We ran HSE06 on a 2D form of PbTiBr$_{6}$ (+0.8% uniaxial strain along a shortest lattice vector) and found that its calculated smallest direct gap is 2.380 eV.

We ran B3LYP on YScAlN3 [P3m1] and found that its calculated smallest direct gap is 3.037 eV.

We ran PBEsol on AlTaO$_{4}$ [P-4m2, no. 115] (at 4.5 GPa) and found that its calculated smallest direct gap is 3.050 eV.

When LuGaO$_{3}$ [P6$_{3}$/mmc, no. 194] (-3.6% uniaxial strain along [1-100], other dimensions held) is calculated with PBE0@PBE, the calculated smallest direct gap is 5.851 eV.

We ran BLYP on BaSr2Cl6 [P-6] (-4.5% biaxial strain in the (0001) plane) and found that its calculated smallest direct gap is 5.159 eV.

We ran GW (G0W0@PBE) on rock-salt AlN (+2% biaxial strain in the (111) plane, other dimensions held) and found that its calculated smallest direct gap is 6.340 eV. Experimentally, AlN (F-43m) has a smallest direct gap of 5.93 eV (film, spectroscopic ellipsometry).

We ran LDA on Ga$_{4}$TeSe$_{2}$S [R3m, no. 160] (-0.75% uniaxial strain along [11-20]) and found that its calculated smallest direct gap is 0.169 eV.

When Mg$_{3}$PbF$_{8}$ [Pm-3m, no. 221] is calculated with LDA (VWN), the calculated smallest direct gap is 4.797 eV.